{"compound": "AlCoMnNi", "space_group": "P4mm, tetragonal", "system": "+0.75% shear strain between [110] and [001]", "method": "PBEsol", "density of states within about 0.2 eV of the Fermi energy [states/eV per atom]": 0.510, "spin polarisation near the Fermi level [%]": 35.01, "maximum spin magnetic moment on a single atom [μ_B]": 3.027, "ΔE vs. the undeformed cell [meV per atom]": 0.260, "σ_shear [GPa]": 1.021}
{"compound": "AlGa2N3", "space_group": "P3m1, trigonal", "method": "GLLB-SC", "calculated band gap [eV]": 3.81, "expt.": "AlGa2N3 (alloy, P63mc): band gap 4.09 eV (film, photoluminescence peak)"}
{"compound": "HgInO", "space_group": "Cmme, orthorhombic", "method": "MS2", "remark": "doubtful: it includes the strain energy of another functional's geometry", "formation energy from the elements [eV/atom]": -0.16}
{"compound": "TiV3O8", "space_group": "C2/m", "system": "+0.75% shear strain between [100] and [010]", "method": "PBEsol", "average distance from each atom to its closest neighbor [angstrom]": 1.902, "minimum distance from O to its nearest neighbors [angstrom]": 1.890, "longest O–neighbour distance in the first coordination sphere [angstrom]": 1.965}
{"compound": "GeOP2Si", "space_group": "P21, monoclinic", "system": "+1% biaxial strain in the (010) plane", "method": "SevenNet-l3i5+D3(BJ) (machine-learned potential)", "ΔE vs. the undeformed cell [meV per atom]": 1.507, "average in-plane stress (tensile positive) [GPa]": 1.412}
{"compound": "C49 titanium disilicide", "system": "+1.5% biaxial strain in the (010) plane", "method": "AM05", "density of states within about 0.2 eV of the Fermi energy [states/eV per atom]": 0.281}
{"compound": "Rh2Si2Y", "space_group": "I4/mmm, tetragonal", "system": "at 6 GPa", "method": "PBEsol", "wavenumber of the lowest-lying optical phonon at the Brillouin zone centre (negative if imaginary) [cm-1]": 149.2}
{"compound": "HfTi2VO8", "space_group": "Pmmm", "system": "-1% uniaxial strain along [001]", "method": "MACE-MPA-0 (machine-learned potential)", "ΔE vs. the undeformed cell [meV per atom]": 1.271, "uniaxial stress σ (positive in tension) [GPa]": -3.676}
{"compound": "EuI6Sr2", "space_group": "C2/c, monoclinic", "method": "PBE+U", "formation energy from the elements [eV/atom]": -1.92}
{"compound": "ordered Pd2Si0.5Ge0.5", "space_group": "P-6m2, hexagonal", "system": "at 6 GPa", "method": "PBEsol", "lattice constant a [angstrom]": 4.182, "c-axis lattice parameter [angstrom]": 5.485, "theoretical density [g/cc]": 10.52, "average distance from each atom to its closest neighbor [angstrom]": 2.513, "minimum distance from Si to its nearest neighbors [angstrom]": 2.414, "longest Si–neighbour distance in the first coordination sphere [angstrom]": 2.414}
{"compound": "AlSe3V", "space_group": "R32, rhombohedral", "method": "PBEsol", "formation energy from the elements [eV/atom]": -0.70}
{"compound": "TaW", "space_group": "Cmmm, orthorhombic", "system": "-1.5% uniaxial strain along [010]", "method": "rSCAN", "density of states within about 0.2 eV of the Fermi energy [states/eV per atom]": 0.770, "average Fermi velocity [10⁵ m/s]": 6.255}
{"compound": "tetragonal H2LiN", "method": "PBEsol+SOC", "formation energy from the elements [eV/atom]": -0.56, "expt.": "formation enthalpy -182 kJ/mol (tetragonal, 298 K)"}
{"compound": "nickel(II) oxide", "space_group": "R-3m, rhombohedral", "system": "+3% biaxial strain in the (0001) plane, other dimensions held", "method": "AM05+U", "maximum spin magnetic moment on a single atom [μ_B]": 1.685, "expt.": "unstrained NiO (rhombohedral, R-3m): ordered moment 2 μB (for Ni, neutron diffraction)"}
{"compound": "AlPb6SnZr10", "space_group": "P-31m, trigonal", "system": "+0.75% uniaxial strain along [11-20]", "method": "r²SCAN", "mean atomic volume [Å³/atom]": 22.8}
{"compound": "Ni2AsSb", "space_group": "P-6m2", "system": "at 4 GPa", "method": "optB88-vdW", "mean atomic volume [Å³/atom]": 16.1}